mohite (dicopper tin trisulfide), -1.2% biaxial strain in the (001) plane | SevenNet-0 (machine-learned potential) | cell volume per atom 20.2 Å^3/atom [expt.: unstrained Cu2SnS3 (Cc): volume 20.06 Å³/atom (293 K, diffraction)]